crystal	symmetry	system	functional	V/N [Å3/atom]	lab value
Ta2NbMoCo8	P3m1	-	PBE	12.5	-
CrMnAs2	P-3m1	-	SevenNet-l3i5 (machine-learned potential)	16.3	-
ordered Si0.5Sn0.5	Pmm2	-	r2SCAN+D3(BJ)-ATM	26.8	-
SrZrSe3	P63/mmc	at 1 GPa	PBEsol	25.7	-
VFeC	P3m1	+1.6% uniaxial strain parallel to [0001]	PBEsol	9.9	-
beta1-PdZn	-	-	PET-OMAD-S (machine-learned potential)	13.7	volume = 14.06 Å³/atom (diffraction)
Ba3Y2S6	I4/mmm	-	PBEsol	29.5	-
ZrWN2	P-6	-	PBEsol	11.4	-
ScIn3O6	R3	-	SevenNet-l3i5 (machine-learned potential)	12.9	-
Ag3Cu3Sn2	Pmm2	under biaxial strain of +1% in the (001) plane	PBEsol	16.2	-
NaLiSO	P3m1	-	PBE	17.0	-
BiMn2AsO6	R3	-	PBE	13.1	-